When Ti2NbCN2 in #139 is calculated with HSE06 (remark: doubtful: it includes the strain energy of another functional's geometry), the formation energy is -1.41 eV/atom. When Y3SnTe2 in #71 is calculated with mBEEF, the formation energy is -1.33 eV/atom. We ran r²SCAN+D3(BJ) on LiH3Si2O6 in #43 (remark: doubtful: it includes the strain energy of another functional's geometry) and found that its formation energy is -2.22 eV/atom. We ran HSE06 on CuInS2 in #62 and found that its formation energy is -0.55 eV/atom. As measured, CuInS2 (I-42d) has a formation enthalpy of -221.7 kJ/mol, or -0.5744 eV/atom. We ran r²SCAN+SOC on Ba2Pt6GaAs in #166 (remark: doubtful: it includes the strain energy of another functional's geometry) and found that its formation energy is -0.73 eV/atom. When Zr3TiVN5 in #44 is calculated with MACE-MPA-0 (machine-learned potential) (remark: not the ground state), the formation energy is -1.54 eV/atom. We ran PBEsol on Ir4Pt4Cu5Ni in #1 and found that its formation energy is 0.04 eV/atom. When BaCaCu8P4 in C2/m is calculated with PET-OMat-S (machine-learned potential), the formation energy is -0.39 eV/atom. We ran PBEsol on TiRu3RhAl3 in #99 and found that its formation energy is -0.77 eV/atom. We ran PBEsol on B2NP in #115 and found that its formation energy is -0.44 eV/atom. We ran PBEsol on YZr2Ni9 in #166 and found that its formation energy is -0.44 eV/atom. We ran PBEsol on Cd2Zn4STeSe4 in #8 and found that its formation energy is -0.58 eV/atom. When YZn2Al2 in #139 is calculated with r2SCAN, the formation energy is -0.47 eV/atom. We ran MS0 on BeNaAgSnSe4 in I-4 and found that its formation energy is -0.58 eV/atom. When BaSrSe2O8 in R-3 is calculated with r²SCAN+D3(BJ)-ATM (remark: doubtful: it includes the strain energy of another functional's geometry), the formation energy is -1.85 eV/atom. We ran r2SCAN on Gd2CoAl4Ge2 in #139 and found that its formation energy is -0.66 eV/atom. When Po6Bi4As2Se3 in #12 is calculated with PET-MAD-S 1.6+D3(BJ) (machine-learned potential), the formation energy is -0.14 eV/atom. We ran HSE06 on Cd2Cu3Ga in #194 (remark: doubtful: it includes the strain energy of another functional's geometry) and found that its formation energy is -0.11 eV/atom. We ran SCAN+rVV10 on an atomically thin sheet of PdSnSe4 in #12 (1 layer thick) and found that its formation energy is -0.26 eV/atom. When ordered Ta0.5Nb2.5B4 in #5 is calculated with PET-MAD-S 1.6 (machine-learned potential), the formation energy is -0.86 eV/atom. When TiTaVNbO8 in #25 is calculated with AM05 (remark: doubtful: it includes the strain energy of another functional's geometry), the formation energy is -2.55 eV/atom. When V2FeS4 in #6 is calculated with PBEsol, the formation energy is -0.92 eV/atom. When TiMo2S3Se3 in #8 is calculated with r²SCAN+rVV10 (remark: doubtful: it includes the strain energy of another functional's geometry), the formation energy is -1.00 eV/atom. When ZnSiO3 in #62 is calculated with r2SCAN, the formation energy is -2.26 eV/atom. In experiments on ZnSiO3 (phase not stated), the formation enthalpy is -1260 kJ/mol (298 K).